{"formula": "orthorhombic CoRu5", "sg": "Pmmm, orthorhombic", "xc": "GGA-PBEsol", "V/N [Å³ per atom]": 12.9}
{"formula": "monoclinic HfSiGe2O8", "sg": "C2/m, monoclinic", "case": "ordered, space group C2/m, 67% unlike pairs", "xc": "r²SCAN", "V/N [Å³ per atom]": 9.6}
{"formula": "tetragonal InPd5Zr", "sg": "P4/mmm, tetragonal", "xc": "r²SCAN", "V/N [Å³ per atom]": 17.4}
{"formula": "Pt2Cu3Al2", "sg": "R3m", "xc": "r²SCAN", "V/N [Å³ per atom]": 13.7}
{"formula": "orthorhombic PbHf5", "sg": "Cmmm, orthorhombic", "xc": "HSE06", "V/N [Å³ per atom]": 22.7}
{"formula": "rhombohedral SnMnTlKI6", "sg": "R3, rhombohedral", "xc": "GGA-PBEsol", "V/N [Å³ per atom]": 39.0}
{"formula": "monoclinic In2Cu3", "sg": "C2/m, monoclinic", "xc": "PET-OMAD-S (machine-learned potential)", "V/N [Å³ per atom]": 15.7}
{"formula": "orthorhombic Al4Ga2P3Sb3", "sg": "Pmm2, orthorhombic", "xc": "r²SCAN", "V/N [Å³ per atom]": 24.6}
{"formula": "Cu2ZnSiSe4", "sg": "Pmn21", "case": "+1% biaxial strain in the (010) plane", "xc": "SevenNet-0 (machine-learned potential)", "V/N [Å³ per atom]": 22.1}
{"formula": "triclinic C6Al2Cl10N2S4", "sg": "P-1, triclinic", "measured": "volume = 22.63 Å³/atom (293 K, diffraction)", "xc": "HSE06+D3", "V/N [Å³ per atom]": 23.1}
{"formula": "tetragonal Pd2GdSi2", "sg": "I4/mmm, tetragonal", "case": "-4.5% uniaxial strain parallel to [001]", "xc": "GGA-PBEsol", "V/N [Å³ per atom]": 16.7}
{"formula": "rhombohedral Al4Cu2Ag", "sg": "R-3m, rhombohedral", "case": "pressure: 4 GPa", "xc": "PET-OMAD-S (machine-learned potential)", "V/N [Å³ per atom]": 14.2}
{"formula": "orthorhombic Ga2VO4", "sg": "Imma, orthorhombic", "xc": "r²SCAN", "V/N [Å³ per atom]": 10.6}
{"formula": "O1-NiO2", "sg": "P-3m1, trigonal", "xc": "LDA", "V/N [Å³ per atom]": 9.0}
{"formula": "Hf2CoCu3Al2", "sg": "P3m1", "case": "+1.6% uniaxial strain along [11-20]", "xc": "HSE06", "V/N [Å³ per atom]": 15.0}
{"formula": "tetragonal ReTa4", "sg": "I4/m, tetragonal", "case": "pressure: 15 GPa", "xc": "r²SCAN", "V/N [Å³ per atom]": 16.3}
{"formula": "orthorhombic Ca2Sr2SiGe", "sg": "Imma, orthorhombic", "case": "-3% (001) biaxial strain", "xc": "HSE06", "V/N [Å³ per atom]": 30.6}
{"formula": "trigonal CoRu7Mo2", "sg": "P3m1, trigonal", "xc": "HSEsol", "remark": "doubtful", "V/N [Å³ per atom]": 13.3}
{"formula": "orthorhombic NiGe", "sg": "Pnma, orthorhombic", "measured": "volume = 13.40 Å³/atom (diffraction)", "xc": "PET-OMAD-S (machine-learned potential)", "V/N [Å³ per atom]": 13.1}
{"formula": "rhombohedral AlB4NP4", "sg": "R3m, rhombohedral", "case": "pressure: 20 GPa", "xc": "r²SCAN", "V/N [Å³ per atom]": 10.5}
{"formula": "MnTaSe3", "sg": "P21/m", "case": "at 4 GPa", "xc": "rVV10", "V/N [Å³ per atom]": 19.7}
{"formula": "tetragonal WO3", "sg": "P4/ncc, tetragonal", "case": "+1.2% uniaxial strain parallel to [100]", "measured": "unstrained WO3 (P4/ncc): volume = 13.74 Å³/atom (diffraction)", "xc": "GGA-PBEsol", "V/N [Å³ per atom]": 14.0}
{"formula": "orthorhombic Sn2SiGeO8", "sg": "Pmma, orthorhombic", "xc": "r²SCAN", "V/N [Å³ per atom]": 10.3}
{"formula": "monoclinic C29H23OP", "sg": "Cc, monoclinic", "case": "pressure: 1 GPa", "measured": "C29H23OP (Cc) at ambient pressure: volume = 10.57 Å³/atom (273 K, diffraction)", "xc": "rVV10", "V/N [Å³ per atom]": 9.4}
{"formula": "tetragonal NiTiGe", "sg": "P4/nmm, tetragonal", "xc": "GGA-PBEsol", "V/N [Å³ per atom]": 13.7}
{"formula": "hexagonal NbU2", "sg": "P6/mmm, hexagonal", "xc": "GGA-PBEsol", "V/N [Å³ per atom]": 18.5}
{"formula": "trigonal CdTlSbBr6", "sg": "P312, trigonal", "xc": "HSE06", "V/N [Å³ per atom]": 37.2}
{"formula": "hexagonal Fe6HfGe6", "sg": "P6/mmm, hexagonal", "case": "-2.4% (10-10) biaxial strain", "measured": "unstrained Fe6HfGe6 (P6/mmm): volume = 13.48 Å³/atom (diffraction)", "xc": "GGA-PBEsol", "V/N [Å³ per atom]": 12.7}
{"formula": "Sn4Ge2Se3Te3", "sg": "P2/m", "case": "-1% biaxial strain in the (001) plane", "xc": "GGA-PBEsol", "V/N [Å³ per atom]": 26.6}
{"formula": "tetragonal AlGaSrSe4", "sg": "P4/nbm, tetragonal", "xc": "r²SCAN", "V/N [Å³ per atom]": 27.1}
{"formula": "trigonal Pb3SSe2", "sg": "P-3m1, trigonal", "case": "+1.5% (0001) biaxial strain", "xc": "GGA-PBEsol", "V/N [Å³ per atom]": 27.7}
{"formula": "triclinic C16H10ZnN4O2", "sg": "P-1, triclinic", "xc": "HSE06+D3", "V/N [Å³ per atom]": 10.0}